{"formula": "Pd25Ge9", "sg": "P-3", "case": "(10-10) surface", "xc": "r²SCAN", "H2O adsorption energy ΔE_ads in the molecular state from r2SCAN [eV]": -0.46}
{"formula": "LiBiS2", "sg": "R-3m", "xc": "HSE", "theoretical min. direct gap [eV]": 1.99}
{"formula": "CuCdAuSiSe2S2", "sg": "P21", "case": "(100) slab", "xc": "r²SCAN", "remark": "on (100), next to Au", "r²SCAN barrier height E_b for dissociative chemisorption of gaseous H2 [eV]": 0.849, "final-state energy for H2 dissociation onto adjacent sites (r2SCAN) [eV]": 0.57, "r2SCAN transition-state energy for H2 dissociation [eV]": 0.85}
{"formula": "Mg16Sn15RuO48", "sg": "R3", "xc": "r²SCANh", "theoretical band gap E_g [eV]": 1.90}
{"formula": "Ti2InN MAX phase", "xc": "r²SCAN", "shear modulus μ [GPa]": 97, "elastic modulus (E) [GPa]": 239}
{"formula": "KSrNb2O6", "sg": "P4/mmm", "xc": "r²SCAN+rVV10", "V/N [Å^3/atom]": 12.9}
{"formula": "defect chalcopyrite mercury gallium telluride", "sg": "I-4", "case": "neutral Te vacancy defect (VTe), Te-rich", "xc": "r²SCAN+rVV10", "formation enthalpy [eV]": 1.95}
{"formula": "Pd6CdZn3", "sg": "P21/m", "xc": "r²SCAN", "shear modulus μ [GPa]": 51, "elastic modulus (E) [GPa]": 137}
{"formula": "La3AgSiS7", "sg": "P63", "case": "start: r²SCAN", "xc": "G0W0@r²SCAN", "minimum direct gap from r²SCAN-based G₀W₀ [eV]": 3.24, "energy of the minimum direct gap above E_g in r²SCAN-based G₀W₀ [eV]": 0.16}
{"formula": "La2Al3Si", "sg": "P6/mmm", "xc": "r²SCAN", "incompressibility [GPa]": 72}
{"formula": "CaIrSi3", "sg": "I4mm", "case": "(100) slab", "xc": "r²SCAN", "E_surf [J/m^2]": 1.15}
{"formula": "CaY2BeO5", "sg": "Pna21", "xc": "an estimate of Ce³⁺'s light (r²SCAN+U ΔSCF and a learned potential's force constants)", "predicted Stokes shift ΔS of the Ce³⁺ activator [eV]": 0.40, "predicted full width at half maximum of each of the two Ce³⁺ emission sub-bands at 300 K [meV]": 263}
{"formula": "V2Pt3", "sg": "Immm", "xc": "r²SCAN", "incompressibility [GPa]": 227}
{"formula": "Sr2SeBr2", "sg": "P-3m1", "xc": "HSE06+D3", "theoretical band gap E_g [eV]": 4.31}
{"formula": "NaBa7W8O32", "sg": "I-4", "case": "(001) surface", "xc": "r²SCAN", "E_surf [J/m^2]": 0.40}
{"formula": "HfTa2C2", "sg": "Immm", "case": "N interstitial (N_i)", "xc": "r²SCAN", "single-atom nitrogen binding energy in the host [eV]": 2.76, "excess volume of the cell with one added N atom over the pristine cell [Å3]": -1.7, "ΔM_tot of the cell on adding one N atom [Bohr magnetons]": 0.00}
{"formula": "BiCu3Se4", "sg": "I-42m", "xc": "r²SCAN+rVV10", "incompressibility [GPa]": 67}
{"formula": "KNaTe", "sg": "Pnma", "xc": "HSE", "theoretical band gap E_g [eV]": 2.80}
{"formula": "In2Te2Se", "sg": "Cc", "xc": "G0W0@r²SCAN", "theoretical G0W0 band gap [eV]": 1.91}
{"formula": "Y3ZnN", "sg": "Pnma", "case": "(001) slab", "xc": "r²SCAN", "E_surf [J/m^2]": 1.38}
{"formula": "Mg3WN4", "sg": "Pmn21", "xc": "r²SCAN for the defects, against the other code's G0W0 band edges", "p-type Fermi-level pinning energy relative to the G₀W₀ valence band maximum [eV]": 1.41, "depth of the n-type pinning level below the G₀W₀ quasiparticle CBM [eV]": 0.14}
{"formula": "L12 FePt3", "sg": "Pm-3m", "xc": "GGA-PBEsol", "ρ [g/cm^3]": 18.62, "energy relative to the most stable decomposition products [meV/atom]": -26, "density of states at the Fermi level [per eV per atom]": 0.85, "measured": "density 18.42 g/cm³ (isoferroplatinum, calculated from X-ray cell)"}
{"formula": "IrSi64", "sg": "R-3m", "case": "Cl interstitial (Cl_i)", "xc": "r²SCAN", "excess volume of the cell with one added Cl atom over the pristine cell [Å3]": 21.1, "ΔM_tot of the cell on adding one Cl atom [Bohr magnetons]": 0.00}
{"formula": "Nb7Rh6", "sg": "R-3m", "case": "(11-26) surface", "xc": "r²SCAN", "E_surf [J/m^2]": 2.44}